formula, space group, experiment, functional, result
triclinic HfO4C, "P-1, triclinic", -, r2SCAN+rVV10, net magnetic moment 0.00 μB per atom
monoclinic Zr5O3, "P21, monoclinic", -, r2SCAN, volume 15.5 Å³ per atom
triclinic Ti3SrO4, "P-1, triclinic", -, r2SCAN+U, largest atomic moment 0.74 μB; magnetisation 0.00 T
triclinic N2H8Rb3Al4TaF22, "P1, triclinic", -, HSE06, volume 12.4 Å³ per atom
Mn10Ga3Ge3, P-62m, -, PBEsol, largest atomic moment 2.96 μB; magnetisation 1.43 T; size of the spin polarisation at Fermi level 17 %; lead of parallel spins over the best other order 13 meV per magnetic atom
hexagonal Cs2C2, "P-62m, hexagonal", -, HSE06, theoretical band gap 4.11 eV
rhombohedral CoNi3O4, "R-3m, rhombohedral", -, HSE06, volume 9.2 Å³ per atom
rhombohedral CrAlGeSe5, "R3m, rhombohedral", -, r2SCAN+rVV10, density 5.02 g/cm³; energy above competing phases 81 meV/atom; cohesive energy 3.75 eV/atom; states at Fermi level 0.16 per eV per atom
Ca2TiVO6, P21/c, -, r2SCAN+U, density 4.16 g/cm³; energy above competing phases 4 meV/atom
BiCrO3, R3c, "BiCrO3 (C2/c): saturation moment per atom = 0.01 μB (in a saturating field, approximate weak net moment of antiferromagnet, below 120 K); BiCrO3 (monoclinic distorted perovskite, C2/c): ordered moment = 2.55 μB (powder, for Cr, neutron diffraction)", r2SCAN, largest atomic moment 2.36 μB; magnetisation 0.00 T; lead of parallel spins over the best other order -24 meV per magnetic atom
tetragonal Cu2BaO2, "I41/amd, tetragonal", volume = 16.48 Å³/atom (diffraction), r2SCANh, volume 16.4 Å³ per atom
TiAg5Hg, P21/m, -, r2SCAN, formation energy 0.03 eV per atom